formula & symmetry & measured & functional & result \\
\hline
KBaBP2O8 & Cc & - & r2SCAN shifted to the HSE06 gap & n$_∞$ 1.58; clamped-ion dielectric permittivity ε(∞) 2.49; refractive index at a wavelength of 589 nm 1.59; birefringence Δn at long wavelengths 0.017; Δn(589 nm) 0.017; Abbe coefficient 81 \\
monoclinic ordered Ba$_{1.5}$Sr$_{2.5}$Cu$_3$CoO$_{12}$ & #8 & - & r²SCAN & net magnetic moment μ 0.02 μ_B/atom \\
β-O$_4$Sr$_2$V & - & O4Sr2V (I4/mmm): bulk modulus = 135 GPa (powder, Vinet fit) & r2SCAN+U & band gap pressure coefficient 0.9 meV/GPa; computed V(dE_g/dV) -0.07 eV; computed derivative of the smallest direct gap with respect to ln V -0.10 eV; log-log slope of magnetic moment versus volume 0.04; bulk modulus −V(∂P/∂V) 75.0 GPa \\
Li3AgTh2Te6 & C2/m & - & r2SCAN+rVV10 & 4d-projected electron count per Ag site in the occupied bands 9.9; VBM-referenced center of mass of the occupied Ag 4d partial DOS -3.44 eV; 6d-projected electron count per Th site in the occupied bands 2.4; 5f-projected electron count per Th site in the occupied bands 0.6; VBM-referenced center of mass of the occupied Th 5f partial DOS -1.30 eV; 5s-projected electron count per Te site in the occupied bands 1.7 \\
tetragonal Al$_2$CoMnPt$_2$Ti$_2$ & #115 & - & r²SCAN & V/N 13.8 Å³ per atom \\
Ba3SrO4 & Cmmm & - & r2SCAN shifted to the HSE06 gap & direct optical absorption onset E$_{onset}$ at 1 μm⁻¹ 3.71 eV; computed absorption threshold measured from the band-gap energy 0.32 eV; direct optical absorption onset E$_{onset}$ at 10 μm⁻¹ 4.91 eV; direct-transition absorption coefficient α(589 nm) 0.00 per μm; ideal PCE at 0.5 μm absorber thickness (direct transitions only) 0.7 % \\
Y2Ti4In3C3 & C2/c & - & r²SCAN & yttrium 4d density of states at the Fermi energy per eV per yttrium atom 0.44; titanium 3d density of states at the Fermi energy per eV per titanium atom 0.69; indium 5s density of states at the Fermi energy per eV per indium atom 0.019; indium 5p density of states at the Fermi energy per eV per indium atom 0.15; carbon 2p density of states at the Fermi energy per eV per carbon atom 0.057 \\
Li3Sc3SnGe2 & P-62m & - & r²SCAN & bare intraband plasma frequency ħω_p 1.64 eV; lowest principal unscreened plasma frequency 1.47 eV; first (lowest) plasmon energy 14.78 eV; opaque-surface solar absorptance α$_{sol}$ 50 %; T$_{lum}$ (film thickness 10 nm) 20 %; width of the hyperbolic region 0.00 eV \\
orthorhombic O$_6$PuRbW & #74 & - & r²SCAN & V/N 16.9 Å³ per atom \\
triclinic Cu$_8$MnZn$_2$ & #2 & - & r²SCAN & ρλ figure of merit along the worst transport axis 19.2 ×10⁻¹⁶ Ω m² \\
orthorhombic AsBa$_4$Se$_2$ & #63 & - & r2SCAN+rVV10 & average atomic basin volume of barium from Bader analysis 32.7 Å^3; average atomic basin volume of arsenic from Bader analysis 52.2 Å^3; average atomic basin volume of selenium from Bader analysis 42.7 Å^3 \\
HfTiNi4Al2 & P4/mmm & - & r²SCAN & computed band gap in the presence of spin-orbit coupling 0.00 eV \\
BaSrPt2 & Amm2 & - & r²SCAN & Re ε$_r$ at 633 nm wavelength 4.4; optical dielectric constant (imaginary part, 633 nm) 13 \\
InRuO4 & P21/c & - & r²SCAN & hole effective mass along [010] 2.6 m_0; effective hole mass along the crystallographic c axis 2.8 m_0 \\
orthorhombic ordered Hf$_{0.25}$Zr$_{0.75}$Bi & #59 & - & r2SCAN+rVV10 & 6p-projected electron count per Bi site in the occupied bands 3.5; band center ε_6p − E$_F$ of occupied Bi states -2.87 eV \\
tetragonal CFePtY$_2$ & #123 & - & r²SCAN & imaginary part of the interband dielectric function at 3 eV 11; imaginary part of the interband dielectric function at 5 eV 6.3 \\
hexagonal C$_2$InNb$_4$P & #187 & - & r²SCAN & shear elastic modulus 110 GPa; E 277 GPa; Poisson's coefficient ν 0.25; ρ$_{calc}$ 7.60 g/cc; bulk modulus −V(∂P/∂V) 187 GPa; universal anisotropy index A^U 0.31 \\
trigonal F$_6$Li$_2$Na$_2$Ni & #162 & - & r2SCAN+U & computed band gap E$_g$ 5.51 eV \\
tetragonal Cu$_2$MnSc$_3$ & #123 & - & r²SCAN & V/N 17.8 Å³ per atom \\
Ti2Si & P-62m & - & r²SCAN & elastic tensor component C$_{11}$ 279 GPa; elastic tensor component C$_{12}$ 90.9 GPa; elastic tensor component C$_{13}$ 101 GPa; elastic tensor component C$_{33}$ 197 GPa; elastic tensor component C$_{44}$ 103 GPa \\
TaNbIrPd & Pmmm & - & r²SCAN & 4d-projected electron count per Pd site in the occupied bands 9.1; band center ε_4d − E$_F$ of occupied Pd states -4.01 eV \\
monoclinic AuBa$_3$Pd & #12 & - & r²SCAN & average atomic basin volume of barium from Bader analysis 32.3 Å^3; average atomic basin volume of palladium from Bader analysis 40.6 Å^3; average atomic basin volume of gold from Bader analysis 43.7 Å^3 \\
Fe2AlO4 & I-4m2 & - & r2SCAN+U & V/N 10.2 Å³ per atom \\
monoclinic Ag$_3$F$_6$I$_2$Sb & #12 & - & r2SCAN + SOC & r2SCAN E$_g$ w/ SOC 2.06 eV \\
Y2RhPd & P4/mmm & - & r²SCAN & Re ε$_r$ at 633 nm wavelength -4.8; optical dielectric constant (imaginary part, 633 nm) 8.4 \\
NaH & Fm-3m & - & HSE06 & computed band gap E$_g$ 4.85 eV \\
Ni2PtSn & Fm-3m & - & r²SCAN & imaginary part of the interband dielectric function at 3 eV 10; imaginary part of the interband dielectric function at 5 eV 8.9 \\
tetragonal Mo$_4$Si$_3$V & #140 & - & r²SCAN & bare intraband plasma frequency ħω_p 3.08 eV; lowest principal unscreened plasma frequency 2.99 eV; first (lowest) plasmon energy 22.10 eV; opaque-surface solar absorptance α$_{sol}$ 39 %; T$_{lum}$ (film thickness 10 nm) 20 %; width of the hyperbolic region 0.00 eV \\
monoclinic As$_2$PtSc$_6$Se$_3$ & #12 & - & r²SCAN & Re ε$_r$ at 633 nm wavelength 4.4; optical dielectric constant (imaginary part, 633 nm) 6.6 \\
TiCo6Si6 & P6/mmm & - & r²SCAN & ρλ figure of merit along the worst transport axis 40.2 ×10⁻¹⁶ Ω m²; spin polarization of the current -3 % \\
C17H17FO2 & P-1 & - & r2SCAN+rVV10 & density of states effective mass for electrons 8.8 m_0; N$_C$ (300 K) 6.5e+20 cm^-3; E$_{CB2}$ − E$_{CB1}$ 0.09 eV; effective mass of a hole (m*$_h$) 5.6 m_0; hole DOS effective mass 7.7 m_0; effective density of states in the valence band at 300 K 5.4e+20 cm^-3 \\
monoclinic As$_2$FeLiO$_7$ & #5 & - & r2SCAN+U & 3d-projected electron count per Fe site in the occupied bands 5.6; VBM-referenced center of mass of the occupied Fe 3d partial DOS -5.33 eV; 4s-projected electron count per As site in the occupied bands 0.5; VBM-referenced center of mass of the occupied As 4s partial DOS -8.73 eV; 4p-projected electron count per As site in the occupied bands 1.2; VBM-referenced center of mass of the occupied As 4p partial DOS -4.79 eV \\